Calculations on monoclinic Y2O3 (space group C2/m) (+2.25% shear strain between [100] and [010]) with r²SCAN yield a static dielectric constant of 21. Experiment gives unstrained Y2O3 (Ia-3) a static permittivity of 15 (approximate value).
With PBEsol, we obtain for NaAsS2 (space group R-3m) (remark: doubtful) a static dielectric constant of 123.
With PBEsol, we obtain for NaGaIn2I6 (space group No. 148) (remark: doubtful) a static dielectric constant of 16.
With r²SCAN, we obtain for MgZnS2 (space group I-42d) (at 2 GPa) a static dielectric constant of 7.
With r²SCAN, we obtain for LN-type ZnSnO3 (+2.25% strain applied along the [0001] axis) a static dielectric constant of 16.
Calculations on K2GeSeTe (space group No. 11) with r²SCAN yield a static dielectric constant of 11.
With r²SCAN, we obtain for LiHgBiF6 (space group No. 143) (remark: doubtful: two programs disagree under PBEsol) a static dielectric constant of 36.
With r²SCAN+D4, we obtain for Mg5Se2Te3 (space group No. 119) a static dielectric constant of 7.
With PBEsol, we obtain for Mg2Al3InO8 (space group No. 8) (at the lattice parameters of Mg2Al3GaO8) a static dielectric constant of 13.
Calculations on pyrochlore Cd2Sb2O7 with r²SCAN+D3(BJ)-ATM yield a static dielectric constant of 13.
Calculations on LT-ZrMo2O8 (+2% strain applied along the [010] axis) with PBEsol yield a static dielectric constant of 12.
With PBEsol, we obtain for Li2NaInI4 (space group P2/m) a static dielectric constant of 16.
With PBEsol, we obtain for wolframite-type ScNbO4 (space group P2/c) (+3% biaxial strain in the (001) plane, other dimensions held) a static dielectric constant of 33.
With r²SCAN+D4, we obtain for RbAg3Te2 (space group No. 164) (-0.8% equibiaxial strain in (0001)) a static dielectric constant of 7.
Calculations on Na3H2At (space group I4/mmm) with r²SCAN yield a static dielectric constant of 10.
With PBEsol, we obtain for BaAl2O4 (space group C2) a static dielectric constant of 16.
Calculations on Ba4SrO5 (space group No. 87) ([110], [001] shear strain component = +3.38%) with r²SCAN+D4 yield a static dielectric constant of 49.
With PBEsol, we obtain for M'-type LuTaO4 (-1.2% equibiaxial strain in (100)) a static dielectric constant of 17. When unstrained LuTaO4 (M'-type fergusonite, P2/a, P2/c) is measured, the static permittivity is 16.2 (ceramic, 300 K, infrared reflectivity fit).
With PBEsol, we obtain for K2PdO3 (space group No. 12) (remark: doubtful) a static dielectric constant of 20.
With PBEsol, we obtain for YScIn2N4 (space group P2/m) a static dielectric constant of 49.
Calculations on CsAg2Cl3 (space group Immm) (on the lattice of RbAg2Cl3) with r²SCAN yield a static dielectric constant of 7.
With PBEsol, we obtain for SrBe2P2 (space group No. 164) (remark: doubtful) a static dielectric constant of 16.
Calculations on TiSiC2 (space group No. 186) with PBEsol (remark: doubtful) yield a static dielectric constant of 24.
With r²SCAN+D3(BJ)-ATM, we obtain for Mg5S4Te (space group No. 119) a static dielectric constant of 7.
With PBEsol, we obtain for RbKSe5 (space group No. 8) (remark: doubtful) a static dielectric constant of 23.
With PBEsol, we obtain for Be2CdZn2Te5 (space group I-4m2) a static dielectric constant of 11.
With r²SCAN, we obtain for KClF6 (space group No. 148) (ε = +2.25% along [11-20], all other strain components zero) a static dielectric constant of 12.
Calculations on LiZrNO (space group No. 59) with PBEsol yield a static dielectric constant of 36.
Calculations on CsRb5Cl2Br4 (space group No. 12) with PBEsol yield a static dielectric constant of 6.
With r²SCAN, we obtain for Ba2HfO4 (space group I4/mmm) (on the lattice of Ba2GeO4) a static dielectric constant of 19.
Calculations on Y3CuSnS7 (space group P63) (+3% biaxial strain in the (0001) plane, other dimensions held) with r²SCAN yield a static dielectric constant of 17.
With PBEsol, we obtain for coesite (SiO2) (-1% equibiaxial strain in (010)) a static dielectric constant of 5. When unstrained SiO2 (amorphous, fused silica) is measured, the static permittivity is 4 (DC).